First-principles data

rhombohedral MgScCuAg3 (R3m, no. 160)
functional: r2SCAN+D3(BJ)-ATM+SOC
mean atomic volume: 18 Å3/atom

MnPd2In (Fm-3m), +0.75% biaxial strain in the (001) plane
functional: r2SCAN meta-GGA
mean atomic volume: 16 Å3/atom

tetragonal Mg2CdZnSe4 (P-4m2, no. 115), (110)-plane biaxial strain: -2%
functional: DFT (PBEsol)
mean atomic volume: 25 Å3/atom

C2H3CuClN (P21/m)
functional: rVV10
mean atomic volume: 13 Å3/atom

hexagonal La2CuZnSi2 (P-6m2, no. 187)
functional: DFT (PBEsol)
mean atomic volume: 21 Å3/atom

Co2C (Pnnm), -2.25% biaxial strain in the (001) plane
functional: r2SCAN meta-GGA
mean atomic volume: 9 Å3/atom
measured: unstrained Co2C (Pnnm): volume = 9.38 Å³/atom (diffraction)

tetragonal ScOBr (P4/nmm, no. 129)
functional: PET-MAD-S 1.6 (machine-learned potential)
mean atomic volume: 19 Å3/atom
measured: ScOBr (Pmmn): volume = 20.36 Å³/atom (293 K, diffraction)

Al4N2PSb (Pm)
functional: r2SCAN meta-GGA
mean atomic volume: 16 Å3/atom